[GGA-PBEsol] intermetallic La₄Ag₃Sn (No. 139), aluminum substitutional on tin, 1 in 4: average DOS within approximately ±0.4 eV of the Fermi level = 1.036 states/eV per atom
[r²SCAN] Zn3Al (I4/mmm), Ge substituting for Al, 1 in 8: cell parameter a = 3.915 angstrom, unit-cell edge length c = 7.808 angstrom, average nearest-neighbor distance at the 12-coordinate dopant site = 2.799 angstrom, volume change per atom = 0.506 %
[PET-OMat-S (machine-learned potential)] intermetallic Co₃Pd₃Ni (No. 160), (11-20) surface, 3.9 Å film: surface energy per unit area = 1.81 J m⁻²
[GGA-PBEsol] Cd₂OS (No. 156), nitrogen substitutional on oxygen, 11.1% N (remark: doubtful): total spin moment ms of the cell = 0.166 Bohr magnetons, largest atomic spin magnetic moment = 0.023 Bohr magnetons
[HSE] intermetallic TaMnFeSn (No. 216), (110) surface, 8.6 Å film: largest atomic spin magnetic moment = 3.998 Bohr magnetons
[BEEF-vdW] Ba3Cu2Fe2O5Se2 (I4/mmm) (remark: not the ground state): average DOS within approximately ±0.4 eV of the Fermi level = 0.386 states/eV per atom, spin polarization ratio near the Fermi energy = -22.49 %, largest atomic spin magnetic moment = 3.356 Bohr magnetons
[r²SCAN] Al₄In₃P₂As₅ (No. 1): cell parameter a = 4.102 angstrom, unit-cell parameter b = 9.167 angstrom, unit-cell edge length c = 10.04 angstrom
[HSE] MgAu8Al2 (P-1), Si substituting for Al, 1 in 6: average DOS within approximately ±0.4 eV of the Fermi level = 0.203 states/eV per atom
[LDA] intermetallic IrCu, (110)-cut slab, about 8 Å thick ({110} on the underlying tetragonal axes), with Ag for the outermost Cu: electron work function = 5.43 eV
[BLYP] intermetallic HfPd₉Bi₂ (No. 123): average DOS within approximately ±0.4 eV of the Fermi level = 0.478 states/eV per atom
[MACE-MPA-0 (machine-learned potential)] Hf6Zn4InPb (I4/mmm): average volume per atom = 19.6 Å3/atom
[HISS] hafnium zinc nitride Hf₃Zn₃N (No. 227), platinum substitutional on zinc (6-fold site), 1 in 12: average DOS within approximately ±0.4 eV of the Fermi level = 0.441 states/eV per atom
[optB88-vdW] nickel dioxide (NiO₂), sulfur substitutional on oxygen in a sheet, 1 in 24 (remark: doubtful): EA = 6.84 eV
[r²SCAN] B₄PAs₂Sb (No. 160), (11-20) surface, 3.4 Å film: EA = 4.09 eV
[SevenNet-0 (machine-learned potential)] LiFeSnPbO6 (R3): average volume per atom = 12.1 Å3/atom
[DD-r2SCANH] α-cesium antimony chloride (No. 164), mercury substitutional on antimony, 1 in 4: calculated maximum bandgap in the neighbourhood of the Fermi energy = 2.442 eV; vs lab value: undoped Cs3Sb2Cl9 (P-3m1): optical gap = 2.86 eV (295 K, UV-vis absorption)